Calculated properties

PET-OMat-S (machine-learned potential) run on AuCuSbBi in P3m1 finished: bulk modulus = 74 GPa
PET-OMat-S (machine-learned potential) run on Ta2W3MoC6 in Cm finished: bulk modulus = 336 GPa
DFT-PBEsol run on WTaC in P3m1 finished: bulk modulus = 301 GPa
PET-MAD-S 1.6 (machine-learned potential) run on Al3PAsSb in Imm2 finished: bulk modulus = 64 GPa
SevenNet-l3i5 (machine-learned potential) run on YScTi2O7 in C2 finished: bulk modulus = 125 GPa
GFN1-xTB (tight binding) run on ordered GaP0.5As0.25Sb0.25 in P-42m finished: bulk modulus = 63 GPa
PET-OMAD-S (machine-learned potential) run on CaBa2TeO6 in I4/m (remark: doubtful: the cell is unstable against strain in DFT) finished: bulk modulus = 109 GPa
MACE-MPA-0 (machine-learned potential) run on Ba2AlTaO6 (barium aluminum tantalate) in P4/mmm finished: bulk modulus = 148 GPa
MACE-MPA-0 (machine-learned potential) run on MoRuN2 in P-3m1 finished: bulk modulus = 317 GPa
SevenNet-0 (machine-learned potential) run on PtCoGeSi in Pmc21 finished: bulk modulus = 137 GPa
PBE+D3(BJ) run on GeSSe in P3m1 finished: bulk modulus = 40 GPa
DFT-PBE run on NbAs (niobium monoarsenide) in I41md finished: bulk modulus = 162 GPa; vs experiment: bulk modulus = 179.6 GPa (tetragonal, powder, 300 K, high-pressure XRD)
DFT-r2SCAN run on NbN (niobium(III) nitride) in P63mc finished: bulk modulus = 239 GPa; vs experiment: NbN (hexagonal epsilon-NbN, P63/mmc): bulk modulus = 360 GPa (powder, synchrotron XRD in diamond-anvil cell)
PET-MAD-S 1.6 (machine-learned potential) run on TiO2 (titanium(IV) oxide) in Fd-3m finished: bulk modulus = 89 GPa; vs experiment: TiO2 (rutile, P42/mnm): bulk modulus = 222 GPa (isothermal, K' fixed at 4, high-pressure compression)
PET-OMat-S (machine-learned potential) run on HfSiC2 in P-4m2 finished: bulk modulus = 168 GPa
DFT-PBE run on cubic zirconium(IV) carbide finished: bulk modulus = 223 GPa; vs experiment: bulk modulus = 223 GPa (rock salt, single crystal, from measured single-crystal elastic constants)
PET-OMat-S (machine-learned potential) run on MoTi4N5 in R-3m finished: bulk modulus = 285 GPa
PET-MAD-S 1.6 (machine-learned potential) run on fluorite-type lutetium dihydride in Fm-3m finished: bulk modulus = 91 GPa
rigid-ion Morse (force field) run on ZnSiO3 in R32 finished: bulk modulus = 220 GPa; vs experiment: ZnSiO3 (high-pressure P21/c clinopyroxene): bulk modulus = 68 GPa (high-pressure phase, K0 referred to zero pressure)
PET-OMAD-S (machine-learned potential) run on NbTaC in P3m1 finished: bulk modulus = 209 GPa
SevenNet-0 (machine-learned potential) run on ordered Mg0.5Zn0.5Ge2O5 in Amm2 finished: bulk modulus = 166 GPa
PET-OMat-S (machine-learned potential) run on Cd2AsBr in R3m finished: bulk modulus = 20 GPa
PET-OMat-S (machine-learned potential) run on cubic ZrO2 in Fm-3m finished: bulk modulus = 236 GPa; vs experiment: ZrO2 (cubic, Fm-3m): bulk modulus = 239 GPa (film, nanostructure, nanocrystalline, 5-10 nm grains, stabilizer-free, derived from indentation, nanoindentation)
MACE-MPA-0 (machine-learned potential) run on ordered Hg0.5Cd0.5S0.5Te0.5 in R3m finished: bulk modulus = 39 GPa